Computed values

formula & symmetry & system & theory & remark & result & experiment \\
\hline
zinc-blende tantalum carbide & - & - & PET-MAD-S 1.6 (machine-learned potential) & without LO-TO splitting & highest phonon wavenumber at q = 0 (without LO–TO splitting) 639 cm-1 & - \\
ordered Ta$_{0.5}$Nb$_{0.5}$Ru$_{3}$ & #123 & under biaxial strain of +1.5% in the (100) plane & PBEsol & - & mean density of states in a window of roughly ±0.2 eV centred on E$_{F}$ 1.170 states/eV per atom; elastic strain energy 6.710 meV atom⁻¹; average of the two in-plane principal stresses (tension taken as positive) 5.125 GPa & - \\
AlGaInAs$_{3}$ & #156 & [11$\bar{2}$0] axis strained uniaxially by +0.75% & PBE & - & elastic strain energy 0.330 meV atom⁻¹; uniaxial normal stress (compression negative) 0.585 GPa & - \\
anti-Ruddlesden–Popper Ca4As2O & I4/mmm & - & r²SCAN & without LO-TO splitting & highest phonon wavenumber at q = 0 (without LO–TO splitting) 430 cm-1 & - \\
CdSnSb2 & R3m & - & PBE & - & bulk modulus 35 GPa & - \\
In$_{4}$NPAs$_{2}$ & #82 & - & MACE-MPA-0+D3(BJ) (machine-learned potential) & - & bulk modulus 74 GPa & - \\
HfTi2N3 & P-3m1 & - & r²SCAN & - & ΔH$_{f}$ -1.96 eV atom⁻¹ & - \\
Fe2Co3PtNi2 & Pmmm & -3% biaxial strain in the (001) plane & PBEsol & - & magnetic moment 1.45 Bohr magnetons per atom & - \\
MnPd$_{3}$Rb$_{2}$O$_{6}$ & #166 & - & PBE+U & - & magnetic moment 0.00 Bohr magnetons per atom & - \\
Nb (niobium) & #225 & - & PBEsol & - & mean density of states in a window of roughly ±0.2 eV centred on E$_{F}$ 1.464 states/eV per atom; Fermi-surface average of v$_{F}$ 5.258 10⁵ m/s & - \\
SnGeSi4N8 & Pm & +1.5% biaxial strain in the (001) plane & GFN1-xTB (tight binding) & - & theoretical VBM–CBM gap 1.59 eV & - \\
ordered In$_{0.8}$Al$_{0.2}$Sb & #160 & - & PBE & - & ΔH$_{f}$ -0.12 eV atom⁻¹ & - \\
cubic BaTiO3 & Pm-3m & +1.2% biaxial strain in the (001) plane & PBE & - & electron effective mass 0.62 m_e & BaTiO3 (P4mm): electron mass 6.5 m_e (n-type) \\
FeCo6Pt & P4/mmm & - & PBEsol & - & mean density of states in a window of roughly ±0.2 eV centred on E$_{F}$ 1.159 states/eV per atom; electron spin polarization in an energy window around E$_{F}$ -63.33 %; largest local magnetic moment (spin contribution) 2.545 Bohr magnetons & - \\
WS2 & P63/mmc & +1% biaxial strain in the (0001) plane, other dimensions held & PBE+D3(BJ) & - & frequency of the lowest Γ-point optical mode (negative values denote imaginary frequencies) 28.95 cm-1; ε$_{∞}$ (isotropic average) 11.65 & unstrained WS2 (3R, R3m): electronic permittivity 6.8 (along c, from reflectance at 0.83 um, at liquid-nitrogen temperature) \\
BaSrTi2O6 & Cm & - & PBE & doubtful & hole effective mass (harmonic mean over directions) 1.481 m_e & - \\
MnSb$_{2}$Se$_{2}$Te$_{2}$ & - & two-dimensional crystal & PBE & - & hole effective mass (harmonic mean over directions) 0.373 m_e; largest local magnetic moment (spin contribution) 4.247 Bohr magnetons & - \\
ordered HfTa$_{0.5}$Nb$_{0.5}$C$_{2}$ & #10 & - & revPBE & - & mean density of states in a window of roughly ±0.4 eV centred on E$_{F}$ 0.286 states/eV per atom & - \\
rock-salt ZrB & Fm-3m & - & PW91 & - & mean density of states in a window of roughly ±0.2 eV centred on E$_{F}$ 0.596 states/eV per atom; Fermi-surface average of v$_{F}$ 6.343 10⁵ m/s & - \\
YIn2AlN4 & I4/mmm & at 8 GPa & PBE & - & frequency of the lowest Γ-point optical mode (negative values denote imaginary frequencies) -280.9 cm-1 & - \\
ordered GeSe$_{0.75}$Te$_{0.25}$ & #6 & - & rev-vdW-DF2 & - & frequency of the lowest Γ-point optical mode (negative values denote imaginary frequencies) 19.92 cm-1 & - \\
ordered Zr$_{0.25}$Ti$_{0.75}$O$_{2}$ & #21 & [010] axis strained uniaxially by +0.5% & PBEsol+U & - & electron effective mass 0.74 m_e & - \\
WV$_{2}$C$_{3}$ & #139 & - & MACE-MPA-0 (machine-learned potential) & - & atomic volume 9.6 Å3/atom & - \\
Co$_{2}$Y$_{2}$O$_{3}$S$_{3}$ & #115 & - & CHGNet 0.3.0 (machine-learned potential) & - & frequency of the lowest Γ-point optical mode (negative values denote imaginary frequencies) -189.0 cm-1 & - \\
NbVO$_{4}$ & #65 & under biaxial strain of +0.5% in the (001) plane & PBEsol & - & mean density of states in a window of roughly ±0.2 eV centred on E$_{F}$ 0.535 states/eV per atom; electron spin polarization in an energy window around E$_{F}$ 82.23 %; largest local magnetic moment (spin contribution) 1.477 Bohr magnetons; elastic strain energy 0.537 meV atom⁻¹; average of the two in-plane principal stresses (tension taken as positive) 1.868 GPa & - \\
CuCoSb$_{6}$ & #31 & - & r2SCAN+rVV10 & - & theoretical VBM–CBM gap 0.00 eV & - \\
PbZnS$_{2}$ & #59 & - & PET-MAD-S 1.6 (machine-learned potential) & - & atomic volume 21.5 Å3/atom & - \\
AlGa$_{5}$P$_{4}$As$_{2}$ & #8 & - & PET-OMat-S (machine-learned potential) & - & ΔH$_{f}$ -0.41 eV atom⁻¹ & - \\
TiSiO4 & Cmmm & +0.5% biaxial strain in the (010) plane & PBE & - & atomic volume 9.4 Å3/atom & - \\
GePbO$_{2}$ & #99 & - & rev-vdW-DF2 & doubtful & calculated density 7.841 g cm⁻³ & - \\
Pd$_{3}$Co & #194 & - & r²SCAN & - & mean density of states in a window of roughly ±0.2 eV centred on E$_{F}$ 1.062 states/eV per atom; electron spin polarization in an energy window around E$_{F}$ -74.65 %; largest local magnetic moment (spin contribution) 2.300 Bohr magnetons & Pd3Co (alloy, Fm-3m): ordered moment 2 μB (for Co, neutron diffuse scattering) \\
PtVTe$_{4}$ & #10 & - & PBE & - & mean density of states in a window of roughly ±0.2 eV centred on E$_{F}$ 0.572 states/eV per atom; electron spin polarization in an energy window around E$_{F}$ 46.67 %; largest local magnetic moment (spin contribution) 1.537 Bohr magnetons & - \\